Simulation summary

tetragonal ZrOS [P4/nmm], -1.2% biaxial strain in the (110) plane; MACE-MPA-0 (machine-learned potential); energy relative to the unstrained cell: 4.018 meV/atom; mean in-plane stress, positive in tension: -3.964 GPa
cobalt nickel silicide CoNi3Si8 [R-3m], strained +3.38% in shear between [1-100] and [11-20]; SevenNet-0 (machine-learned potential); energy relative to the unstrained cell: 1.133 meV/atom; shear stress: 0.824 GPa
rock-salt barium oxide; GW (G0W0@PBE); calculated band gap: 3.23 eV [measured: band gap 3.8 eV (cubic, 300 K)]
Bi3SbTe6 [R3m], -3% biaxial strain in the (0001) plane, other dimensions held; PET-MAD-S 1.6+D3(BJ) (machine-learned potential); energy relative to the unstrained cell: 15.50 meV/atom; mean in-plane stress, positive in tension: -2.613 GPa
potassium lanthanum tin sulfide KLaSn2S6 [P4/mmm]; WC; calculated band gap: 0.00 eV
lead hafnium titanium oxide Pb2HfTiO6 [I4/m], ε_biax = -1.5% in the (001) plane; PET-OMat-S (machine-learned potential); energy relative to the unstrained cell: 5.234 meV/atom; mean in-plane stress, positive in tension: -4.259 GPa
cobalt nickel silicide CoNiSi4 [P4/nmm], strained +5.4% in shear between [001] and [100]; r2SCAN meta-GGA; density of states within about 0.4 eV of the Fermi level: 0.184 states/eV per atom
ordered PtS0.5Se1.5 [Pm], Pm atomic arrangement with 42% mixed pairs; DFT-LDA; calculated band gap: 0.00 eV
Si5C3 [Cm], (001) in-plane biaxial strain of -2.4%, no out-of-plane cell relaxation; DFT (PBEsol); density of states within about 0.2 eV of the Fermi level: 0.120 states/eV per atom; energy relative to the unstrained cell: 16.77 meV/atom; mean in-plane stress, positive in tension: -9.145 GPa
scandia [R-3]; DFT (PBEsol); bulk modulus: 150 GPa [measured: Sc2O3 (Ia-3): bulk modulus 198 GPa (single crystal, equation of state)]
lead hafnium zirconium oxide Pb2HfZrO6 [I4/m]; HSE06@PBE; calculated band gap: 3.20 eV
Ru-Rh compound Ru2Rh [Cmcm], (100) in-plane biaxial strain of -3%, no out-of-plane cell relaxation; WC; density of states within about 0.2 eV of the Fermi level: 0.768 states/eV per atom
CdHgS2 [P-4m2], +6.75% shear strain between [110] and [001]; Stillinger-Weber (force field); lowest optical phonon at the zone centre (negative if imaginary): 101.6 cm⁻¹
ordered PdGe0.375Si0.625 [Cm]; PET-OMat-S (machine-learned potential); lowest optical phonon at the zone centre (negative if imaginary): 68.47 cm⁻¹
hafnium zirconium niobium nitride HfZrNbN3 [Imm2], +2% uniaxial deformation along [100], cell otherwise fixed; DFT (PBEsol); density of states within about 0.2 eV of the Fermi level: 0.314 states/eV per atom; energy relative to the unstrained cell: 6.657 meV/atom; uniaxial stress, positive in tension: 9.686 GPa
Mn-Fe-Co compound Mn2FeCo [P4/mmm], under uniaxial strain of +1% in the [001] direction; MACE-MPA-0 (machine-learned potential); volume: 11.7 Å³ per atom
strontium aluminum lead oxide SrAl2PbO6 [P4/mmm]; DFT (PBE); density of states within about 0.2 eV of the Fermi level: 0.539 states/eV per atom
Cd2SbCl [R-3m]; PET-OMat-S (machine-learned potential); lowest optical phonon at the zone centre (negative if imaginary): -55.16 cm⁻¹
CuGeO2 [Cm]; rev-vdW-DF2; volume: 11.7 Å³ per atom
lutetium iron telluride LuFeTe3 [Pm-3m], lattice fixed to that of LaFeTe3; DFT (PBE); mean distance to the nearest neighbour: 2.821 Å; mean distance from the Lu site to its 12 nearest neighbours: 3.684 Å
ZrTiSi4 [Amm2]; PW91; density of states within about 0.2 eV of the Fermi level: 0.226 states/eV per atom
TaW7 [P2/m]; DFT (PBEsol); lattice constant a: 2.746 Å; lattice constant b: 8.963 Å; lattice constant c: 5.253 Å; density: 19.15 g/cm³; mean distance to the nearest neighbour: 2.728 Å; β of the conventional cell: 100.1 °
WMo3S6Se2 [Cm]; PET-OMat-S+D3(BJ) (machine-learned potential); shear modulus (Hill average): 35.91 GPa; Young's modulus (Hill average): 88.80 GPa; Poisson's ratio (Hill average): 0.236
Ti3Nb2N5 [R-3m]; DFT-LDA; lattice constant a: 2.991 Å; lattice constant c: 37.20 Å; density: 6.905 g/cm³; mean distance to the nearest neighbour: 2.109 Å; shortest distance from N to its first shell of neighbours: 2.087 Å; longest distance from N to its first shell of neighbours: 2.178 Å